DFT results

Experimentally, HfO2 (phase not stated) at ambient pressure has a static permittivity of 25 (bulk value). At the r2SCAN level, HfO2 [P42/nmc] (at 2 GPa) shows a static relative permittivity of 85.4.
At the PBEsol level, Cd1 Ga4 O8 Zn1 [F-43m, #216] shows a static relative permittivity of 11.6.
At the PBEsol level, Föppl-structure lithium peroxide ((0001) plane strained biaxially by +1.5%) shows a static relative permittivity of 9.7.
According to PBE, HfSiC2 [R3m] (+0.5% uniaxial strain along [1-100]) has a static relative permittivity of 16.7.
According to AM05, Al1 B1 N2 [P3m1, #156] (under 16 GPa pressure) has a static relative permittivity of 9.4.
According to PBE, S1 Se1 Zn2 [R3m, #160] has a static relative permittivity of 10.1.
According to r2SCAN, BSbO4 [I41/amd] has a static relative permittivity of 11.9.
According to PBE, Al4 As1 P3 [Cm, #8] ((001) plane strained biaxially by +2.4%) has a static relative permittivity of 11.0.
At the PBEsol level, Mg3 O4 Zn1 [P4/mmm, #123] (under 10 GPa pressure) shows a static relative permittivity of 10.6.
At the LDA level, quartz-type boron phosphate shows a static relative permittivity of 5.7.
Experiment gives C (Fd-3m) a static permittivity of 5.66 (diamond). At the PBEsol level, C [Fd-3m] shows a static relative permittivity of 5.9.
Measurements on unstrained MgO (Fm-3m) find a static permittivity of 9.65 (298 K, dielectric measurement). At the LDA level, MgO [Fm-3m] (+2.4% biaxial strain in the (111) plane) shows a static relative permittivity of 10.9.